First-principles data

Q: What does PBEsol give for Sr2SnS3 (space group C2/c)?
A: The cell volume per atom is 26.0 Å3/atom.

Q: What does PBEsol give for lithium tetrachlorogallate (space group I-4) (at a pressure of 1 GPa)?
A: The cell volume per atom is 23.7 Å3/atom.

Q: What does PBEsol give for NiMn2NbO6 (space group P1)?
A: The cell volume per atom is 10.4 Å3/atom.

Q: What does LDA give for Ge4SSe2Te (space group P2/m)?
A: The cell volume per atom is 21.6 Å3/atom.

Q: What does PET-OMat-S (machine-learned potential) give for Y2Ag2Cd3 (space group C2/m)?
A: The cell volume per atom is 23.2 Å3/atom.

Task: estimate the MACE-MPA-0 (machine-learned potential) result for TiNbMo5 (space group Fmm2).
Answer: cell volume per atom 16.2 Å3/atom

Task: estimate the r2SCAN+rVV10 result for Fe2Sb3 (space group R-3c) (under biaxial strain of -1.5% in the (0001) plane) (remark: doubtful).
Answer: cell volume per atom 20.2 Å3/atom

Q: What does r2SCAN give for Pb5Ge4Sn (space group Imm2)?
A: The cell volume per atom is 33.1 Å3/atom.

Q: What does SevenNet-0+D3(BJ) (machine-learned potential) give for C3H3N7O3 (space group P-1) (remark: doubtful: it relaxed to a cell whose proportions differ from the given one's by over 8%)?
A: The cell volume per atom is 11.4 Å3/atom.
In experiments on it, the volume is 10.86 Å³/atom (150 K, diffraction).

Q: What does PBEsol give for Heusler NbCo2Al?
A: The cell volume per atom is 12.8 Å3/atom.

Task: estimate the PBEsol result for Al2SbP (space group I-42d) (at a pressure of 2 GPa).
Answer: cell volume per atom 24.9 Å3/atom

Q: What does rMS-RPBEl give for chromium diboride (space group R-3m)?
A: The cell volume per atom is 7.8 Å3/atom.
As measured, CrB2 (P6/mmm) has a volume of 7.82 Å³/atom (diffraction).

Task: estimate the PBEsol result for HfTa6P4 (space group P-6m2).
Answer: cell volume per atom 15.9 Å3/atom

Task: estimate the HSE06+D3 result for CCl2F2 (space group Fdd2).
Answer: cell volume per atom 20.8 Å3/atom

Q: What does SevenNet-l3i5 (machine-learned potential) give for InAl2GaSb3As (space group Pm) (under biaxial strain of +1% in the (001) plane)?
A: The cell volume per atom is 30.4 Å3/atom.

Q: What does r2SCAN+D3(BJ) give for C12H4I4O2S4 (space group P-1) (at a pressure of 4.5 GPa)?
A: The cell volume per atom is 14.1 Å3/atom.
In experiments on C12H4I4O2S4 (P-1) at ambient pressure, the volume is 17.76 Å³/atom (300 K, diffraction).